2H-WSe2 in #194, biaxially strained by -3.6% in the (0001) plane, cell otherwise fixed
functional: LDA
calculated smallest direct gap: 1.461 eV
measured: unstrained WSe2 (P63/mmc): smallest direct gap 1.69 eV (0 K, reflectance of the A exciton)

2H delafossite CuGaO2
functional: LDA
calculated smallest direct gap: 1.714 eV
measured: CuGaO2 (Pna21): band gap 1.47 eV (powder, diffuse reflectance absorption edge)

YSc2InN4 in P2/m, +1% uniaxial strain along [001]
functional: PBE
calculated smallest direct gap: 0.795 eV

trigonal Mo1 S2 Se2 W1 in #156, ε_[11-20] = -1%, uniaxial
functional: HSE06@PBE
calculated smallest direct gap: 2.165 eV
measured: Mo1 S2 Se2 W1 (alloy, P63/mmc): optical gap 1.74 eV (nanostructure, UV-Vis absorbance)

Ga1 Te1, atomically thin sheet, uniaxial strain ε_yy = +3%, y in-plane and ⊥ shortest lattice vector
functional: HSE06
calculated smallest direct gap: 2.457 eV

monoclinic Al2 In3 N6 Sc1 in #5
functional: HSE06
calculated smallest direct gap: 3.163 eV

tetragonal Ca1 Se6 Sn1 Zr2 in #123
functional: HSE06
remark: doubtful: the step to a band edge, which was taken from another method's bands, may not hold here
calculated smallest direct gap: 0.822 eV

ZnAl2SnO6 in P-3m1, +2% biaxial strain in the (0001) plane, other dimensions held
functional: B3LYP
calculated smallest direct gap: 0.330 eV

GaAl2PAs2 in P3m1, at 6 GPa
functional: GW (G₀W₀@PBE)
calculated smallest direct gap: 2.735 eV

trigonal In1 N3 Y2 in #164, in the Sc2InN3 lattice
functional: HSEsol
calculated smallest direct gap: 2.633 eV

trigonal ordered PtS1.4Se0.6 in #156, ε_[1-100] = -1.6%, uniaxial
functional: HSE06@PBE
remark: doubtful: the k-points may have missed a band edge, or a crossing of bands
calculated smallest direct gap: 1.113 eV

LiBSe2 in P3m1
functional: r²SCAN0
calculated smallest direct gap: 1.701 eV

monoclinic O7 Sc1 Si2 Y1 in #5
functional: LDA
calculated smallest direct gap: 4.825 eV

monoclinic Bi1 Cl1 in #12
functional: rVV10
calculated smallest direct gap: 0.215 eV

monoclinic ordered Ge0.5Si0.5O2 in #13, under biaxial strain of -1% in the (001) plane
functional: HSE06@PBE
calculated smallest direct gap: 4.904 eV

rhombohedral Bi3 Sb1 Te6 in #160, under biaxial strain of -3% in the (0001) plane
functional: HSEsol
calculated smallest direct gap: 0.551 eV

InGaN2 in Cm, -1% uniaxial strain along [010]
functional: HSE06@PBE
calculated smallest direct gap: 1.323 eV
measured: In0.5Ga0.5N (alloy, wurtzite, P63mc): band gap 1.75 eV (film, 295 K, optical absorption)

trigonal ordered WS0.5Se1.5 in #156
functional: r²SCAN+SOC
calculated smallest direct gap: 1.158 eV

WMoTe4 in P-3m1
functional: LDA (VWN)
calculated smallest direct gap: 0.915 eV

Mg8S7Se in P3m1, +0.5% uniaxial strain along [1-100]
functional: PBE
calculated smallest direct gap: 2.595 eV

rhombohedral Hf1 S8 Sn3 in #166, under biaxial strain of +1% in the (0001) plane
functional: PBE0@PBE
calculated smallest direct gap: 2.274 eV

wurtzite ZnTe in #186
functional: HSE06@PBE
calculated smallest direct gap: 2.243 eV
measured: ZnTe (P63mc): band gap 2.3 eV (nanostructure, micro-photoluminescence of single nanowires at room temperature)

SnGeSi2O8 in Immm, +3% shear strain between [001] and [100]
functional: PBE
calculated smallest direct gap: 1.833 eV

2H-CuInO2, under biaxial strain of -3.6% in the (0001) plane
functional: WC
calculated smallest direct gap: 0.751 eV

wurtzite AlAs in P63mc, on the lattice of GaAs
functional: PBE0@PBE
calculated smallest direct gap: 3.201 eV
measured: unstrained AlAs (zinc blende, F-43m): smallest direct gap 2.9 eV (photoresponse of surface barrier contact)

Mo1 Se2, atomically thin sheet
functional: PBE
calculated smallest direct gap: 1.447 eV

monoclinic ordered Ge1.5Si1.5N4 in #5
functional: PBE+D3(BJ)
calculated smallest direct gap: 3.209 eV

ZnPtF6 in R-3, -0.5% uniaxial strain along [11-20]
functional: WC
calculated smallest direct gap: 2.093 eV

HgS2 in Pa-3
functional: r2SCAN
remark: doubtful: the gap is so narrow that the bands may be crossed or inverted
calculated smallest direct gap: 0.026 eV

alpha-NaAlO2, under biaxial strain of -2.4% in the (0001) plane
functional: GW (G₀W₀@PBEsol)
calculated smallest direct gap: 7.673 eV

cubic Li2 O4 W1 in #227
functional: revPBE
calculated smallest direct gap: 4.707 eV

In6Se5S, sheet
functional: GLLB-SC
calculated smallest direct gap: 2.681 eV